Simulation summary

With PW91, we obtain for PdSi (space group Pm-3m) a cell volume per atom of 14.7 Å³ per atom. When PdSi (Pnma) is measured, the volume is 14.51 Å³/atom (diffraction).
Calculations on perovskite SrCoO3 (AFM, alternating (110) planes) with DFT-PBE yield a cell volume per atom of 11.4 Å³ per atom. Experiment gives SrCoO3 (Pm-3m) a volume of 11.23 Å³/atom (diffraction).
Calculations on WCS (space group C2/m) with PET-MAD-S 1.6 (machine-learned potential) yield a cell volume per atom of 11.7 Å³ per atom.
With PET-OMAD-S (machine-learned potential), we obtain for ZrGeSi4N8 (space group R3m) a cell volume per atom of 9.5 Å³ per atom.
With DFT-PBE, we obtain for CuAu-ordered InGaSb2 (space group P-4m2) (under uniaxial strain of +2% in the [110] direction) a cell volume per atom of 33.2 Å³ per atom.
Calculations on LiCrRu2 (space group Fm-3m) ((001) in-plane biaxial strain of +1%) with DFT-PBEsol yield a cell volume per atom of 12.1 Å³ per atom.
With DFT-r2SCAN, we obtain for Mg4STe3 (space group P-4m2) ((001) in-plane biaxial strain of +1.5%) a cell volume per atom of 30.7 Å³ per atom.
With DFT-PBE, we obtain for TiSnS4 (space group Imma) (under uniaxial strain of -1% in the [001] direction) a cell volume per atom of 22.4 Å³ per atom.
With rev-vdW-DF2, we obtain for Cd2Pd (space group I4/mmm) a cell volume per atom of 18.5 Å³ per atom.
With DFT-PBEsol, we obtain for CdMgSSe (space group Pmm2) a cell volume per atom of 25.3 Å³ per atom.
Calculations on Na3OCl (space group Pm-3m) (-1% biaxial strain in the (001) plane) with DFT-PBE yield a cell volume per atom of 18.7 Å³ per atom. Experimentally, unstrained Na3OCl (Pm-3m) has a volume of 18.18 Å³/atom (diffraction).
With DFT-PBEsol, we obtain for IrCo (space group R-3m) (under uniaxial strain of +1.2% in the [0001] direction) a cell volume per atom of 12.6 Å³ per atom.